Computed values

Compound & Space group & Functional & Mean atomic volume [A^3/atom] & experimental value \\
\hline
HgGa2Br8 & C2/c & r²SCAN+rVV10 & 31.2 & - \\
BaCuZnSn2 & I-4m2 & DFT-r2SCAN & 24.8 & - \\
C5H6O4S3 & C2/c & r²SCAN+rVV10 & 11.2 & volume 11.83 Å³/atom (293 K, diffraction) \\
Zn3MnF8 & Cm & r²SCAN+U & 13.8 & - \\
CuMnIrO6 & C2/c & r²SCAN+U & 10.1 & - \\
Er3Ga5O12 & Ia-3d & DFT-r2SCAN & 11.4 & volume 11.50 Å³/atom (diffraction) \\
LuMnF6 & I4/mmm & r²SCAN+U & 16.7 & - \\
Ca6Au5In & Cmmm & DFT-r2SCAN & 24.2 & - \\
Tm3Ru2Ge3 & Cmcm & DFT-r2SCAN & 19.3 & - \\
Ca4MgIn3 & R-3m & DFT-r2SCAN & 28.7 & - \\
Sc3HfPd4 & R-3m & DFT-r2SCAN & 18.1 & - \\
Ba3Ag2 & I4/mmm & r²SCAN+rVV10 & 38.6 & - \\